Calculated properties

DFT (LDA) run on Pd7Sn4Pb4 (Pm) (remark: doubtful: it includes the strain energy of another functional's geometry) finished: ΔE_mix vs. P2/m Pd7Sn8 and P2/m Pd7Pb8 = 15.78 meV atom⁻¹
PBEsol+DMFT run on PrPd2Si2 (I4/mmm), lithium replacing palladium (Li_Pd), 25% Li doping (remark: not the ground state) finished: largest screened d-shell local moment in the paramagnetic phase = 0.024 μB, largest equal-time local magnetic moment of any d shell = 0.756 μB
r2SCAN+SOC run on Ag5Cu4 (100) surface (Fmm2), 7.8 Å thick finished: WF = 4.29 eV
MACE-MPA-0 (machine-learned potential) run on Pb2CdSe2Te (Immm) (remark: without LO-TO splitting) finished: ω_max(Γ) = 111 cm⁻¹
r2SCAN+rVV10 run on Mg4RhNi (100) surface (I422), 6.2 Å thick finished: WF = 3.49 eV
DFT-r2SCAN run on 1T-VS2 (P-3m1), In substituting for V, 1 in 9 finished: average DOS within approximately ±0.4 eV of the Fermi level = 0.450 states/eV per atom, degree of spin polarisation around EF = 75.93 %, M_tot per cell = 7.028 μB, highest spin moment of any atom = 1.296 μB
r2SCAN+D3(BJ) run on Zr2SeTe3 (P-3m1), two-dimensional structure, number of layers: 1 finished: calculated energy gap = 0.00 eV
r2SCAN+D3(BJ) run on In5Ga3Se4S4 (P1), neutral vacant selenium site (Va_Se) (site 4 of 4), 32-site supercell finished: average outward movement of the atoms coordinating the defect site = -0.179 angstrom, maximum change in position of a host atom = 0.446 angstrom
DFT-PBEsol run on CdNiC2O6 (R-3) finished: highest spin moment of any atom = 1.595 μB
DFT-r2SCAN run on TlAlPo2 (101) surface (I4/mcm), 10.7 Å thick finished: electron affinity = 3.61 eV
DD-RSH-CAM run on Bi2OS2 (Cmc21) finished: calculated widest DOS gap near the Fermi level EF = 2.029 eV, calculated E_gap (HOMO-LUMO) = 2.029 eV; vs lab value: Bi2OS2 (tetragonal layered, CeOBiS2 type, P4/nmm): band gap 0.99 eV (powder, diffuse reflectance)
DFT-HSE06 run on Na (elemental sodium) (Im-3m), (111) facet, 19.3 Å thick (remark: doubtful: it includes the strain energy of another functional's geometry) finished: γ_surf = 0.29 J/m2; vs lab value: Na (bcc, Im-3m): mean surface energy 0.273 J/m² (polycrystal, ultrasonic measurement)